DFT results

Calculations on the copper tin antimonide CuSnSb [F-43m] with DFT (r2SCAN) yield a calculated energy band gap of 0.00 eV.

Calculations on the gold copper antimonide AuCuSb [F-43m] with DFT (r2SCAN) yield a calculated energy band gap of 0.00 eV.

Calculations on thortveitite (Sc2Si2O7) [C2/m] (at 10 GPa) with evGW0@r2SCAN yield a calculated energy band gap of 8.14 eV.

With CAM-B3LYP, we obtain for the tin lead oxide Sn3PbO8 [Pm] (+2% biaxial strain in the (001) plane, other dimensions held) a calculated energy band gap of 4.33 eV.

With PBEsol+DMFT, we obtain for delafossite CuAlO2 [R-3m] (+1% uniaxial strain along [1-100]) a calculated energy band gap of 4.03 eV.

With optB88-vdW, we obtain for Ba3Ag3Cd2GaGe6 [F222] a calculated energy band gap of 0.00 eV.

Calculations on intermetallic MnNi14Sn [P4/mmm] with hybrid DFT (HSE06) yield a calculated energy band gap of 0.00 eV.

With HSE06+D3(BJ), we obtain for the silver fluoride AgF2 [Cmce] (+1.5% biaxial strain in the (010) plane, other dimensions held) a calculated energy band gap of 0.00 eV. Experiment gives unstrained AgF2 (alpha-AgF2, Pbca) a band gap of 2.2 eV (ceramic, spectroscopic ellipsometry).